- Magnéli phase O₉V₅: HSEsol computed direct gap Eg^dir 1.37 eV [measured: band gap = 0.2 eV]
- Tl2Te3 (Cc), on the r2SCAN+rVV10 structure: DD-RSH-CAM computed direct gap Eg^dir 1.04 eV [measured: Tl2Te3 (C2/c): band gap = 0.7 eV (single crystal, conductivity and Hall effect)]
- monoclinic gallium oxide: RPBE computed direct gap Eg^dir 1.92 eV [measured: smallest direct gap = 4.9 eV (β, ARPES)]
- pyrite-type ruthenium disulfide, with r2SCAN cell and atomic positions: HSE06 computed direct gap Eg^dir 2.12 eV [measured: smallest direct gap = 1.85 eV]
- Cs₂Sb (#62): r2SCAN+rVV10, corrected for spin-orbit coupling computed direct gap Eg^dir 0.60 eV
- Rb2In2(Te4O10)(TeO3)2 (P-1): HSE06+D3 computed direct gap Eg^dir 4.43 eV
- neodymium scandate (#62): AM05 (remark: 4f levels left out) computed direct gap Eg^dir 4.37 eV [measured: NdScO3 (Pnma): optical gap = 5.52 eV (extrapolated as a direct edge, at an unstated temperature, by spectroscopic ellipsometry, on a film)]
- Tl2TeBr6 (P4/mnc): HSEsol computed direct gap Eg^dir 2.89 eV [measured: optical gap = 2.06 eV (optical)]
- orthorhombic antimony selenide, at the r2SCAN+rVV10 geometry: G0W0 from r2SCAN computed direct gap Eg^dir 1.49 eV [measured: smallest direct gap = 1.22 eV]
- rocksalt ytterbium monoselenide (#225): PBE0 computed direct gap Eg^dir 2.21 eV
- ZnTa2O6 (P42/mnm): r2SCAN+rVV10, corrected for spin-orbit coupling computed direct gap Eg^dir 3.41 eV [measured: ZnTa2O6 (Pbcn): band gap = 4.36 eV]
- gadolinium aluminate perovskite (#62): revPBE computed direct gap Eg^dir 3.33 eV [measured: optical gap = 7.08 eV (host exciton energy)]